Simulation summary

| crystal | symmetry | case | functional | result | observed |
|---|---|---|---|---|---|
| tetragonal palladium monoxide | #131 | non-spin-polarized | DFT (r2SCAN) | bulk modulus 180 GPa | - |
| NaCu4As2 | R-3m | - | r²SCAN+rVV10 | bulk modulus 66 GPa | - |
| tetragonal CsCl2F | #123 | - | r²SCAN+rVV10 | volume 29.5 Å³ per atom | - |
| MnFeGaO4 | Imma | - | DFT (r2SCAN) | volume 10.8 Å³ per atom | - |
| tetragonal Ni2Mn2N | #123 | - | DFT (r2SCAN) | shear modulus 74 GPa; Young's modulus 194 GPa | - |
| monoclinic InTl3Cl6 | #12 | - | HSEsol | magnetic moment 0.00 μB per atom | - |
| tetragonal thorium oxide | #129 | - | hybrid DFT (HSE06) | calculated least direct gap 3.67 eV | ThO2 (fluorite (cubic), Fm-3m): band gap = 5.4 eV (single crystal, spectroscopic ellipsometry) |
| hexagonal Os7Zr6Si5 | #189 | - | DFT (PBE) | density 11.36 g/cm³; energy above competing phases 38 meV/atom; cohesive energy 7.34 eV/atom; states at Fermi level 0.52 per eV per atom | - |
| trigonal Pd3Ir3Co2 | #164 | - | DFT (r2SCAN) | largest atomic moment 2.23 μB; magnetisation 0.62 T; size of the spin polarisation at Fermi level 20 %; lead of parallel spins over the best other order 6 meV per magnetic atom | - |
| Tb2O2S | P-3m1 | - | DFT (r2SCAN) | volume 16.6 Å³ per atom | - |
| LuNiBe2Si | I4mm | - | DFT (r2SCAN) | volume 13.3 Å³ per atom | - |
| hexagonal BeNaP | #194 | - | LAK | formation energy -0.58 eV per atom | - |
| SrIr3Sn4 | P4/mmm | - | DFT (r2SCAN) | calculated band gap 0.00 eV | - |
| orthorhombic Ni9ThSi4 | #46 | - | DFT (r2SCAN) | density 8.39 g/cm³; cohesive energy 5.28 eV/atom; states at Fermi level 0.69 per eV per atom | - |
| tetragonal Ni9H | #119 | - | DFT (r2SCAN) | formation energy 0.04 eV per atom | - |
| rhombohedral magnesium hexafluorostannate | #148 | - | DFT (PBE) | formation energy -2.89 eV per atom | - |